At the SCAN level, Ge2SnN4 (Cc) (remark: doubtful: it includes the strain energy of another functional's geometry) shows an energy of formation of 0.1 eV/atom.
At the DFT (r2SCAN) level, TaNbC2 (R-3m) (at 6 GPa) shows a density of states within about 0.2 eV of the Fermi level of 0.319 states/eV per atom and a mean Fermi velocity of 7.971 10⁵ m/s.
As measured, K3Sb (Fm-3m) has a band gap of 1.4 eV (cubic, p-type). At the HSE06@PBE level, cubic K3Sb (Fm-3m) shows a computed smallest direct gap of 1.813 eV.
At the PET-OMat-S (machine-learned potential) level, TaV2N3 (I4/mmm) shows a lowest optical phonon at the zone centre (negative if imaginary) of -41.34 cm⁻¹.
At the MACE-MPA-0 (machine-learned potential) level, hexagonal FeNiGe (+1.6% biaxial strain in the (11-20) plane) shows an energy relative to the unstrained cell of 4.096 meV/atom and a mean in-plane stress, positive in tension of 3.201 GPa.
According to rev-vdW-DF2, HfSSe (P3m1, no. 156) (+4.5% shear strain between [0001] and [1-100]) has a lowest optical phonon at the zone centre (negative if imaginary) of 105.6 cm⁻¹.
At the HSE06@PBE level, ordered Mg0.75Cd0.125Zn0.125Se (Cmmm, no. 65) (+0.5% biaxial strain in the (100) plane) shows a computed band gap of 1.1 eV.
According to DFT-PBEsol, the scandium ruthenium phosphide ScRuP (P-62m, no. 189) has an energy of formation of -1.2 eV/atom.
According to DFT-PBE, the scandium indium aluminum nitride Sc2InAl3N6 (Amm2, no. 38) (-2% biaxial strain in the (001) plane) has an energy relative to the unstrained cell of 9.677 meV/atom and a mean in-plane stress, positive in tension of -7.277 GPa.
According to rev-vdW-DF2, CuPb3O4 (Fmm2) has a net moment of 0.0 μB/atom.
According to TPSS, GeSb2SeTe3 (Imm2) (remark: doubtful: it includes the strain energy of another functional's geometry) has an energy of formation of -0.1 eV/atom.
According to vdW-DF-cx+U, La2MnSnO6 (C2/m) has a net moment of 0.5 μB/atom.
In experiments on InGaO3 (P63/mmc), the volume is 11.42 Å³/atom (diffraction). According to DFT-PBE, the indium gallium oxide InGaO3 (Cm, no. 8) has a volume of 13 Å³/atom.
According to PET-OMat-S (machine-learned potential), the vanadium nickel silicide VNiSi4 (R-3m, no. 166) has a lowest optical phonon at the zone centre (negative if imaginary) of 159.8 cm⁻¹.
According to DFT-PBE, the vanadium aluminum germanide V4Al13Ge4 (F-43m, no. 216) has a net moment of 0.0 μB/atom.
According to DFT (LDA), L12 Ni3Fe (Pm-3m) (+1% uniaxial strain along [001]) (remark: doubtful) has a density of states within about 0.2 eV of the Fermi level of 0.828 states/eV per atom.